{"formula": "SnSi₇C₈", "sg": "P3m1", "xc": "PBE", "calculated E_g^dir [eV]": 2.582}
{"formula": "MgZnO₂", "sg": "P3m1", "case": "under biaxial strain of -1.5% in the (0001) plane", "xc": "TASK", "calculated E_g^dir [eV]": 3.359, "lab value": "MgZnO2 (alloy, P63mc): band gap 4.5 eV (film)"}